Computed values

According to DFT-r2SCAN, Y2W4Zn3C3 (space group C2/c) has an yttrium 4d density of states at the Fermi energy per eV per yttrium atom of 0.64, a tungsten 5d density of states at the Fermi energy per eV per tungsten atom of 0.79, a zinc 3d density of states at the Fermi energy per eV per zinc atom of 0.018 and a carbon 2p density of states at the Fermi energy per eV per carbon atom of 0.10.

At the r²SCAN+U level, Pd2CuNaF8 (space group C2/m) shows a mean Bader charge on sodium atoms of 0.91 e, a mean Bader charge on copper atoms of 1.47 e, a mean Bader charge on palladium atoms of 1.42 e and a mean Bader charge on fluorine atoms of -0.65 e.

According to DFT-r2SCAN, Al2Pd2La (space group P4/nmm) has an avg. Bader vol. (La) of 22.1 Å3, an avg. Bader vol. (Pd) of 28.1 Å3 and an avg. Bader vol. (Al) of 10.1 Å3.

At the DFT-HSE06 level, RuSr3O6 (space group P1) shows a calculated band gap of 0.53 eV.

At the r²SCAN shifted to the HSE06 gap level, Ga6ZnSr5S15 (space group Ama2) shows a long-wavelength refractive index of 2.22, a high-frequency dielectric constant of 4.91, a refractive index at 589 nm of 2.30, a double refraction at long wavelengths of 0.013, a Δn(589 nm) of 0.015 and a constringence of 20.

According to DFT-r2SCAN, La2PbS4 (space group I-42d) has an electric field gradient Vzz at S of 2.93 ×10²¹ V/m², an EFG asymmetry parameter η at the S site of 0.76, an absolute value of the nuclear quadrupole coupling constant of sulfur of 4.92 MHz and a maximum sulfur nuclear quadrupole resonance (NQR) frequency of 2.68 MHz.

According to r²SCAN+rVV10, RuLiCl6 (space group C2/m) has a number of electrons in occupied 4d states per Ru atom of 6.1, a centre of gravity of the occupied Ru 4d states with respect to the top of the valence band of -3.80 eV, a number of electrons in occupied 3p states per Cl atom of 5.3 and a centre of gravity of the occupied Cl 3p states with respect to the top of the valence band of -1.91 eV.

According to r²SCAN+rVV10, C16H12O5Zn (space group P2/c) has a conduction-band density-of-states effective mass of 3.1 m_e, a CB effective density of states at 300 K of 1.4e+20 cm⁻³, a CB1–CB2 separation of 0.10 eV, a hole effective mass mp* of 4.2 m_e, a valence band DOS mass of 3.8 m_e and a VB effective density of states at 300 K of 1.9e+20 cm⁻³.

According to r²SCAN+rVV10, C24H20N2O10 (space group P1) has an energy above the convex hull of 198 meV per atom, an E_coh of 5.21 eV atom⁻¹ and a density of 1.56 g cm⁻³.

According to DFT-r2SCAN, Au2Na3KP2 (space group Pm) has a ΔHf of -0.55 eV atom⁻¹.

At the r²SCAN+rVV10 level, In5Bi6 (space group Immm) shows an indium 5s density of states at the Fermi energy per eV per indium atom of 0.13, an indium 5p density of states at the Fermi energy per eV per indium atom of 0.25, a bismuth 6s density of states at the Fermi energy per eV per bismuth atom of 0.036 and a bismuth 6p density of states at the Fermi energy per eV per bismuth atom of 0.48.

At the DFT-r2SCAN level, Pd2TmGe (space group Pnma) shows a maximum ρλ over the transport axes of 45.2 ×10⁻¹⁶ Ω m².

According to r²SCAN+U, BaCu4VO17P4 (space group P4212) has an atomic volume of 12.2 Å3/atom. Experiment gives BaCu4VO17P4 (P4212) a volume of 12.12 Å³/atom (diffraction).

According to r²SCAN+U, MoSn2Ba3O9 (space group C2/m) has a site-averaged Mo spin moment (incl. induced contributions) of 2 μB.

According to DFT-r2SCAN, NaYbF4 (space group P1) has a minimum sodium–fluorine bond distance d_min of 2.22 angstrom and a minimum ytterbium–fluorine bond distance d_min of 2.25 angstrom.

According to r²SCAN+U, NiAmAtO6 (space group P312) has a nickel 3d density of states at the Fermi energy per eV per nickel atom of 0.004, an americium 6d density of states at the Fermi energy per eV per americium atom of 0.003, an americium 5f density of states at the Fermi energy per eV per americium atom of 0.12, an astatine 6p density of states at the Fermi energy per eV per astatine atom of 0.005 and an oxygen 2p density of states at the Fermi energy per eV per oxygen atom of 0.021.

According to r²SCAN+rVV10, C12H32Br2NiO4S6 (space group P-1) has an absolute value of the nuclear quadrupole coupling constant of bromine of 34.5 MHz and a maximum bromine nuclear quadrupole resonance (NQR) frequency of 18.4 MHz.

At the DFT-r2SCAN level, In4TlS5Br (space group P21/m) shows an avg. Bader vol. (Tl) of 29.6 Å3, an avg. Bader vol. (In) of 18.4 Å3, an avg. Bader vol. (S) of 28.1 Å3 and an avg. Bader vol. (Br) of 31.1 Å3.

According to DFT-r2SCAN, Cd2KCsF6 (space group P4/mmm) has a minimum cadmium–fluorine bond distance d_min of 2.19 angstrom, a minimum potassium–fluorine bond distance d_min of 3.06 angstrom and a minimum cesium–fluorine bond distance d_min of 3.13 angstrom.

According to DFT-r2SCAN, Co2ErSi2 (space group I4/mmm) has an electric field gradient Vzz at Co of -3.56 ×10²¹ V/m², an EFG asymmetry parameter η at the Co site of 0.00, an absolute value of the nuclear quadrupole coupling constant of cobalt of 36.2 MHz, a maximum cobalt nuclear quadrupole resonance (NQR) frequency of 7.76 MHz, an electric field gradient Vzz at Si of 1.84 ×10²¹ V/m² and an EFG asymmetry parameter η at the Si site of 0.00.

According to r²SCAN+U+rVV10, CrScKBr6 (space group C2/c) has a ΔHf of -1.61 eV atom⁻¹.

According to DFT-r2SCAN, HgNaFrF6 (space group P312) has an electric field gradient Vzz at Fr of -18.1 ×10²¹ V/m², an EFG asymmetry parameter η at the Fr site of 0.00, an electric field gradient Vzz at Na of 0.56 ×10²¹ V/m², an EFG asymmetry parameter η at the Na site of 0.00, an absolute value of the nuclear quadrupole coupling constant of sodium of 1.40 MHz and a maximum sodium nuclear quadrupole resonance (NQR) frequency of 0.699 MHz.

According to DFT-r2SCAN, CsCO2N6 (space group P21/c) has a mean Bader charge on cesium atoms of 0.92 e, a mean Bader charge on carbon atoms of 1.08 e, a mean Bader charge on oxygen atoms of -0.58 e and a mean Bader charge on nitrogen atoms of -0.14 e.

According to DFT-r2SCAN, Al8Cr4Dy (space group I4/mmm) has a mean Bader charge on dysprosium atoms of 1.48 e, a mean Bader charge on chromium atoms of -0.52 e and a mean Bader charge on aluminum atoms of 0.08 e.